## CaMn2Sb2 (P42mc)
r2SCANh results
max. atomic moment: 4.30 μ_B
saturation magnetization: 0.00 T
expt.: CaMn2Sb2 (trigonal CaAl2Si2-type, P-3m1): ordered moment 2.8 μB (for Mn, neutron diffraction)

## Cs$_3$Mn$_4$Fe$_2$Sb$_6$ (C2/m)
r2SCAN results
max. atomic moment: 4.12 μ_B
saturation magnetization: 0.00 T
abs(P(E$_F$)): 0.0 %
energetic preference for ferromagnetism over the lowest-lying alternative ordering: -203 meV per magnetic atom

## AgPdF$_6$ (P-1)
r2SCAN+rVV10 results
remark: the magnetic order is undecided
max. atomic moment: 0.55 μ_B
saturation magnetization: 0.00 T
energetic preference for ferromagnetism over the lowest-lying alternative ordering: -1 meV per magnetic atom

## CuTiSnS4 (Imma)
r2SCAN results
max. atomic moment: 0.39 μ_B
saturation magnetization: 0.00 T
abs(P(E$_F$)): 0.0 %
energetic preference for ferromagnetism over the lowest-lying alternative ordering: -5 meV per magnetic atom